HSE06@PBE gives h-BN [P63/mmc] (+0.5% biaxial strain in the (0001) plane) a calculated smallest direct gap of 4.815 eV. Experimentally, BN (hexagonal (layered), P63/mmc) has a smallest direct gap of 6.42 eV (film, 300 K, photocurrent excitation spectroscopy).